Computed values

We ran DFT-PBE on rhombohedral MnVN2 (R-3m, No. 166) ([11-20] axis strained uniaxially by -1%) and found that its V/N is 8.7 Å3/atom.
When PbTi2SnO6 (P4/mmm) (at 3 GPa) is calculated with DFT-PBE, the V/N is 12.2 Å3/atom.
We ran rev-vdW-DF2 on PbSi2C2Sn (P3m1) (+1.5% biaxial strain in the (0001) plane) and found that its V/N is 17.3 Å3/atom.
When orthorhombic Sb3N5 (Cmcm, No. 63) is calculated with DFT-PBEsol, the V/N is 13.7 Å3/atom.
When orthorhombic CdZnPbO4 (Pmma, No. 51) is calculated with DFT (r2SCAN), the V/N is 13.5 Å3/atom.
In the lab, SnP3 (R-3m) shows a volume of 20.65 Å³/atom (diffraction). When rhombohedral tin triphosphide (R-3m, No. 166) is calculated with DFT (r2SCAN), the V/N is 21.3 Å3/atom.
Experiment gives Pd (Fm-3m) a volume of 14.75 Å³/atom (diffraction). When dhcp palladium is calculated with DFT-PBE, the V/N is 15.4 Å3/atom.
We ran DFT-PBEsol on monoclinic Au3InBi (P2/m, No. 10) and found that its V/N is 22.3 Å3/atom.